Calculations on Sr2ZnGeSi2 [P63/mmc] with r2SCAN meta-GGA yield a mean atomic volume of 24 Å³/atom.

With r2SCAN meta-GGA, we obtain for AgMgF3 [Imma] a mean atomic volume of 12 Å³/atom.

With r2SCAN meta-GGA, we obtain for SrMn₂As₂ [P3̄m1, #164] a mean atomic volume of 23 Å³/atom.

Calculations on SrCaCl2F2 [P4/nmm] with r²SCAN+rVV10 yield a mean atomic volume of 18 Å³/atom.

With r2SCAN meta-GGA, we obtain for Zn₃Al₂S₆ [R3, #146] a mean atomic volume of 21 Å³/atom.

With r2SCAN meta-GGA, we obtain for Sr₃RuO₆ [R3̄, #148] a mean atomic volume of 16 Å³/atom.

Calculations on aluminate sodalite Sr₄Al₆O₁₂S with r2SCAN meta-GGA yield a mean atomic volume of 17 Å³/atom.

Calculations on LiCaSb [Pnma] with r²SCAN+rVV10 yield a mean atomic volume of 24 Å³/atom.

Calculations on Zr2Zn2Al [I4/mmm] with r2SCAN meta-GGA yield a mean atomic volume of 18 Å³/atom.

With r2SCAN meta-GGA, we obtain for Na3V3O8 [P-3m1] a mean atomic volume of 12 Å³/atom.

With r2SCAN meta-GGA, we obtain for LaMg₂Ni₉ [R3̄m, #166] a mean atomic volume of 13 Å³/atom.

With r2SCAN meta-GGA, we obtain for LiCuO [I4/mmm, #139] a mean atomic volume of 11 Å³/atom. Experiment gives it a volume of 11.50 Å³/atom (diffraction).